Calculated properties

Crystal & Space group & System & measured & Method & Remark & Result \\
\hline
La4Ru2MnFeSi4 & I-42m & - & - & DFT-PBE & - & net magnetization 0.20 μB per atom \\
P1 Pb1 S1 Y1 & P4/mmm & (110) surface, 11.5 Å thick film & - & optB88-vdW & - & work function Φ 3.55 eV \\
C1 N2 Ti3 & P-3m1 & point defect F_N, 1 of 8 replaced & - & DFT-PBE & - & substitution energy E_sub -0.53 eV \\
Ag & - & thin (0001)-oriented layer, ≈7-Å-thick layer & - & DFT-PBEsol & - & electronic density of states near the Fermi level (within about 0.2 eV) 0.306 states/eV per atom \\
Bi1 Na1 Te2 & R3m & point defect Mg_Na, with 25% magnesium & - & PBE+D3(BJ) & - & calculated largest gap near EF 0.368 eV; calculated E_gap (HOMO-LUMO) 0.000 eV \\
Mo1 Re1 S2 Te2 & Imm2 & (110) surface, 10.0 Å thick film & - & PET-OMAD-S (machine-learned potential) & - & surface formation energy 0.59 J/m^2 \\
rhombohedral GeSe & - & two-dimensional crystal, 3L & GeSe (Pnma): work function = 5.27 eV (photoemission) & rev-vdW-DF2 & doubtful & work function Φ 3.79 eV \\
anatase HfO2 & - & - & - & DFT-PBE & - & length of lattice vector a 4.005 Å; lattice constant c 10.58 Å \\
Au1 Ga1 Li2 & F-43m & (110) surface, 8.7 Å thick film & - & DFT-r2SCAN & - & mean nearest-neighbour distance 2.596 Å; z_max − z_min of the slab's atomic positions 6.830 Å; shortest interatomic distance d_min 2.535 Å \\
rhombohedral GeSb2Te4 & - & two-dimensional crystal, layer number N = 1 & - & DFT-HSE06 & - & calculated Eg^dir 1.156 eV \\
Ga1 In1 O3 & Cm & neutral point defect V_O (site 2 of 6), 30-atom supercell, elemental reference states & - & PBE+D3(BJ) & doubtful: it includes the strain energy of another functional's geometry & defect formation energy 2.20 eV \\
CuSn3O4 & Pmm2 & neutral O vacancy (next to 2 Cu and 2 Sn), 32-atom cell, from the pure elements & - & MACE-MPA-0 (machine-learned potential) & doubtful: it includes the strain energy of another functional's geometry & defect formation energy 2.45 eV \\
zinc-blende ZnS & F-43m & point defect Se_S, 1 of 16 replaced & undoped ZnS (β, zincblende, F-43m): band gap = 3.84 eV & DFT (LDA) & - & calculated largest gap near EF 2.288 eV; calculated E_gap (HOMO-LUMO) 2.288 eV \\
Cl2 Ge1 P2 Zn2 & C2 & - & - & HSE06@PBE & - & calculated VBM–CBM gap 0.94 eV \\
C1 Mo2 N3 Ta1 W1 & P3m1 & - & - & PET-OMat-S (machine-learned potential) & - & Voigt–Reuss–Hill shear modulus 210.8 GPa; Young's modulus (Voigt–Reuss–Hill average) 523.8 GPa; C11 592.4 GPa; C12 212.3 GPa; C13 183.1 GPa; C33 712.5 GPa \\
SnGe5N8 & I-4 & - & - & DFT-PBEsol & - & atomic volume 11.9 A^3/atom \\
beta-ThCl4 & - & (110) surface, 9.0 Å thick film & - & HSE03 & - & ionization potential 8.99 eV \\
S4 Te4 V3 W1 & P3m1 & - & - & DFT-HSE06 & - & maximum spin magnetic moment on a single atom 1.505 Bohr magnetons \\
C1 Cs2 Ge1 S1 & P-6m2 & (11-20) surface, 3.6 Å thick film & - & DFT-PBEsol & doubtful: the cells may differ in a second way, such as a distortion that only some of them made, so their differences needn't come from the stated change & electronic density of states near the Fermi level (within about 0.2 eV) 1.398 states/eV per atom \\
Pt2 Si1 & P-62m & - & - & vdW-DF2 & - & electronic density of states near the Fermi level (within about 0.2 eV) 0.211 states/eV per atom \\
Ge1 O4 Ti1 & P21/c & - & - & DFT-PBEsol & - & average distance from Ti to its 6 nearest neighbors 1.954 Å \\
alpha-cristobalite SiO2 & P41212 & (001) surface, 10.6 Å thick film & - & DFT-PBEsol & - & mean nearest-neighbour distance 1.596 Å; z_max − z_min of the slab's atomic positions 9.697 Å; shortest interatomic distance d_min 1.524 Å \\
Cl2 Nb1 S2 & C2/m & two-dimensional crystal, layer number N = 1 & - & SevenNet-0+D3(BJ) (machine-learned potential) & - & cleavage energy Ecl 0.31 J/m^2 \\
Ge1 S1 Sn1 Te1 & R3m & (11-20) surface, 4.2 Å thick film & - & DFT-HSE06 & - & conduction band minimum below the vacuum level 3.63 eV \\
As2 Ga3 Sb1 & P3m1 & (11-20) surface, 6.2 Å thick film & - & SevenNet-0 (machine-learned potential) & - & surface formation energy 0.44 J/m^2 \\
w-AlN & - & (11-20) surface, 4.7 Å thick film & AlN (P63mc): electron affinity = 1.9 eV & HSE03 & - & conduction band minimum below the vacuum level 3.04 eV \\
GeSSe & P3m1 & sheet, 1 layer & - & HSEsol & - & calculated VBM–CBM gap 0.69 eV \\
Hf1 O4 Sn1 & Cmmm & (100) surface, 6.7 Å thick film & - & DFT (LDA) & - & mean nearest-neighbour distance 1.987 Å; z_max − z_min of the slab's atomic positions 6.263 Å; shortest interatomic distance d_min 1.937 Å \\
Si2CGe & P3m1 & neutral Si vacancy (site 4 of 6), 36-atom cell & - & DFT (LDA) & - & electronic density of states near the Fermi level (within about 0.4 eV) 0.161 states/eV per atom \\
ZrNbC2 & R-3m & - & - & DFT-PBEsol & - & electronic density of states near the Fermi level (within about 0.2 eV) 0.315 states/eV per atom; mean Fermi velocity ⟨vF⟩ 6.336 10⁵ m/s \\
Ge3 S4 Se4 Si1 & P1 & - & - & DFT-PBEsol & doubtful & hole conductivity effective mass (directional harmonic mean) 0.562 m_e \\
Mg5 S4 Se1 & I-4m2 & point defect P_S (site 2 of 2), with 12.5% phosphorus & - & DFT-PBEsol & - & length of lattice vector a 4.050 Å; lattice constant c 28.68 Å; average distance from the impurity site to the 4 nearest atoms 2.525 Å; per-atom volume change ΔV/V0 1.296 % \\